| compound | symmetry | case | theory | remark | result | experiment |
|---|---|---|---|---|---|---|
| Al2GaP3 | P3m1, trigonal | neutral gallium antisite on the phosphorus site (Ga_P) (next to 1 Al and 3 Ga), 24 atoms per supercell, pure elements as reference | PBEsol+D3(BJ) | doubtful: it includes the strain energy of another functional's geometry | formation energy 2.38 eV | - |
| Si3CGe2 | Imm2, orthorhombic | (1 0 0) surface plane, t_film = 3.6 Å | DFT-PBE | doubtful: it includes the strain energy of another functional's geometry | surface energy per unit area 0.82 J m-2 | - |
| cubic double perovskite cesium silver indium bromide | - | - | DFT-r2SCAN | - | lattice constant a 11.06 angstrom | a = 11 Å (cubic double perovskite, powder, XRD) |
| FeB-type titanium monosilicide | Pnma, orthorhombic | (0 0 1) surface plane, t_film = 14.9 Å | DFT (LDA) | - | DOS near EF (about ±0.2 eV) 0.700 states/eV per atom | - |
| BiSbS3 | R3m, rhombohedral | freestanding sheet, 1-layer | PET-OMat-S+D3(BJ) (machine-learned potential) | - | cleavage energy Ecl 0.31 J m-2 | - |
| CuPt-ordered In2SbAs | R3m | (11-20) surface, 9.1 Å film | RPBE | - | computed bandgap energy 0.83 eV | InAs0.50Sb0.50 (alloy, zinc blende, F-43m): band gap 0.11 eV (film, 5 K, magneto-infrared transmission) |
| PbSi4C5 | I-4, tetragonal | - | LDA (VWN) | - | computed width of the largest electronic gap close to EF 1.910 eV; computed electronic gap between occupied and empty levels 1.910 eV | - |
| pyrite-type silicon diphosphide | Pa-3, cubic | (0 0 1) surface plane, t_film = 8.5 Å | DFT-PBEsol | - | surface energy per unit area 0.74 J m-2 | - |
| LiIrGa2 | Fm-3m, cubic | (1 1 0) surface plane, t_film = 10.6 Å | DFT-r2SCAN | - | computed bandgap energy 0.00 eV | bulk LiIrGa2 (Fm-3m): band gap 0 eV (a metal, no gap) |
| CuAlCr4S8 | I-4m2 | Sb substituting for S (next to 3 Cr and 1 Cu), 1 in 16 | DFT (LDA) | doubtful: it includes the strain energy of another functional's geometry | energy of substitution 2.90 eV | - |
| potassium hexabromoselenate (K2SeBr6) | I4/mmm, tetragonal | - | DFT-PBE | - | lattice constant a 7.565 angstrom; lattice parameter c 10.68 angstrom; density 3.460 g/cm^3; mean nearest-neighbour distance 2.862 angstrom; mean bond length at the K site for 12-fold coordination 3.781 angstrom | - |
| Hf2Zr3Pb | P-6m2, hexagonal | titanium on the zirconium site (Ti_Zr) (next to 6 Hf and 6 Zr), 8.33% Ti substitution | DFT-PBEsol | - | DOS near EF (about ±0.4 eV) 0.924 states/eV per atom | - |
| AuCu4 | R-3m, rhombohedral | - | r2SCAN+rVV10 | - | DOS near EF (about ±0.2 eV) 0.284 states/eV per atom | - |
| theta-Al2Cu | - | (1 0 0) surface plane, t_film = 11.9 Å | PW91 | - | vacuum work function 4.42 eV | - |
| Hf2WTi2C5 | R3m, rhombohedral | boron on the carbon site (B_C) (site 1 of 5), 6.67% B substitution | DFT-PBEsol | - | lattice constant a 3.141 angstrom; lattice parameter c 38.40 angstrom; average distance from the dopant site to its 6 nearest neighbors 2.269 angstrom; relative change in volume per atom 0.648 % | - |
| Fe4CoPt2Ni | Amm2 | Ga substituting for Pt (site 1 of 2), 12.5% Ga | WC | - | DOS near EF (about ±0.4 eV) 0.982 states/eV per atom; electron spin polarization in an energy window around EF -40.48 %; total spin moment per cell 52.76 μB; maximum local spin moment 2.677 μB | - |